wurtzite AlN in P63mc, Sn substituting for Al, 1 in 24 | DFT-HSE06 | calculated width of the largest electronic gap close to EF 3.743 eV | calculated energy separation between the highest filled and lowest empty states 0.614 eV | total magnetic moment per cell 0.988 μ_B | maximum site-projected spin moment 0.185 μ_B; vs experiment: undoped AlN (adamantine, P63mc): band gap 6.2 eV (300 K)
rhombohedral Li7BiO6 in #146, chlorine substitutional on oxygen (5-fold site), sublattice concentration 1/12 | DFT-r2SCAN | calculated width of the largest electronic gap close to EF 2.112 eV | calculated energy separation between the highest filled and lowest empty states 0.297 eV
tetragonal HfSiO4 in #141 | PBE0@PBE | calculated width of the largest electronic gap close to EF 8.008 eV | calculated energy separation between the highest filled and lowest empty states 8.008 eV; vs experiment: HfSiO4 (amorphous): band gap 6.0 eV
InGaS2 in P-6m2, P substituting for S (next to 3 Ga), 25% P | PBE+D3 | calculated width of the largest electronic gap close to EF 0.448 eV | calculated energy separation between the highest filled and lowest empty states 0.000 eV
monoclinic Ge3Si5 in #6, aluminum substitutional on silicon (site 4 of 5), sublattice concentration 1/20 | DFT-PBEsol | calculated width of the largest electronic gap close to EF 0.296 eV | calculated energy separation between the highest filled and lowest empty states 0.000 eV
LiGeTaO5 in C2/c, Na substituting for Li, 1 in 4 | HSE06@PBE | calculated width of the largest electronic gap close to EF 5.747 eV | calculated energy separation between the highest filled and lowest empty states 5.747 eV
reidite (ZrSiO4) in I41/a, N substituting for O, 12.5% N | DFT-PBE | calculated width of the largest electronic gap close to EF 2.658 eV | calculated energy separation between the highest filled and lowest empty states 0.954 eV; vs experiment: undoped ZrSiO4 (I41/amd): band gap 7.1 eV (estimate from synchrotron-excited luminescence spectra)
Sr3Ga3Si2TaO14 in P321, neutral Sr interstitial, 46-atom cell | HSE06@PBE | calculated width of the largest electronic gap close to EF 3.624 eV | calculated energy separation between the highest filled and lowest empty states 3.624 eV
trigonal Ga4SeS3 in #156, cadmium substitutional on gallium (site 3 of 4), sublattice concentration 1/16 | DFT-HSE06 | calculated width of the largest electronic gap close to EF 1.573 eV | calculated energy separation between the highest filled and lowest empty states 0.000 eV
willemite-II Si3N4, neutral vacancy on the silicon sublattice, calculated in a cell of 28 atoms | DFT-PBE | calculated width of the largest electronic gap close to EF 3.341 eV | calculated energy separation between the highest filled and lowest empty states 0.000 eV; vs experiment: undoped Si3N4 (cubic spinel, Fd-3m): band gap 4.8 eV (powder, soft X-ray absorption and emission spectroscopy)
3R-MoSe2 in R3m, S substituting for Se (site 2 of 2), 1 in 24 | GFN1-xTB (tight binding) (remark: doubtful: it relaxed to a cell whose proportions differ from the given one's by over 8%) | calculated width of the largest electronic gap close to EF 1.005 eV | calculated energy separation between the highest filled and lowest empty states 1.005 eV; vs experiment: MoSe2 (R3m): optical gap 1.54 eV (nanostructure, 1 layer, photoluminescence)
trigonal WMo3SeTe7 in #156, neutral vacancy on the tellurium sublattice (site 7 of 7), calculated in a cell of 36 atoms | rVV10 | calculated width of the largest electronic gap close to EF 0.343 eV | calculated energy separation between the highest filled and lowest empty states 0.343 eV
trigonal Al6PAs2Sb3 in #156 | DFT-PBEsol | calculated width of the largest electronic gap close to EF 0.430 eV | calculated energy separation between the highest filled and lowest empty states 0.430 eV
LiOH, neutral Li vacancy in a sheet, 24-atom cell | WC | calculated width of the largest electronic gap close to EF 4.680 eV | calculated energy separation between the highest filled and lowest empty states 0.000 eV
hexagonal Al2CO in #187 | DFT-PBEsol | calculated width of the largest electronic gap close to EF 1.787 eV | calculated energy separation between the highest filled and lowest empty states 1.787 eV
rhombohedral NaAgClBr in #160 | DFT-PBEsol | calculated width of the largest electronic gap close to EF 2.104 eV | calculated energy separation between the highest filled and lowest empty states 2.104 eV
tetragonal HfZrSi2O8 in #119, neutral hafnium-on-silicon antisite defect (site 2 of 2), calculated in a cell of 36 atoms | PBE0 | calculated width of the largest electronic gap close to EF 7.172 eV | calculated energy separation between the highest filled and lowest empty states 7.172 eV
Mo2SeTe3 in P3m1 | vdW-DF-cx | calculated width of the largest electronic gap close to EF 0.495 eV | calculated energy separation between the highest filled and lowest empty states 0.495 eV
1T-SnSSe, phosphorus substitutional on selenium, +0.75% (0001) epitaxial strain, dopant fraction 1/9 | HSE03 | calculated width of the largest electronic gap close to EF 0.663 eV | calculated energy separation between the highest filled and lowest empty states 0.040 eV | maximum site-projected spin moment 0.140 μ_B; vs experiment: SnSSe (alloy, P-3m1): band gap 1.59 eV (nanostructure, diffuse reflectance)
Cd3S2Se in P3m1, As substituting for S (site 2 of 2), 1 in 8 | DFT-PBEsol (remark: doubtful: the moment doesn't fit the electron count, so bands are partly filled on this k-mesh) | calculated width of the largest electronic gap close to EF 0.446 eV | calculated energy separation between the highest filled and lowest empty states 0.000 eV
HfO2 in P42/nmc, neutral O vacancy, 24-atom cell | HSE06@PBE | calculated width of the largest electronic gap close to EF 3.550 eV | calculated energy separation between the highest filled and lowest empty states 2.315 eV; vs experiment: HfO2 (phase not stated): band gap 6.0 eV (gate oxide)
trigonal In2AlP3 in #156, neutral vacancy on the aluminum sublattice, calculated in a cell of 24 atoms | DFT-PBEsol | calculated width of the largest electronic gap close to EF 1.002 eV | calculated energy separation between the highest filled and lowest empty states 0.000 eV
triclinic AlGaO3 in #2, lead substitutional on aluminum, sublattice concentration 1/6 | DFT-PBE | calculated width of the largest electronic gap close to EF 1.369 eV | calculated energy separation between the highest filled and lowest empty states 0.000 eV; vs experiment: AlGaO3 (alloy, R-3c): band gap 6.45 eV (film, XPS energy-loss onset)
monoclinic GeSi5N8 in #6, aluminum substitutional on silicon (site 4 of 5), sublattice concentration 1/10 | DFT-PBEsol (remark: doubtful: the moment doesn't fit the electron count, so bands are partly filled on this k-mesh) | calculated width of the largest electronic gap close to EF 3.893 eV | calculated energy separation between the highest filled and lowest empty states 0.000 eV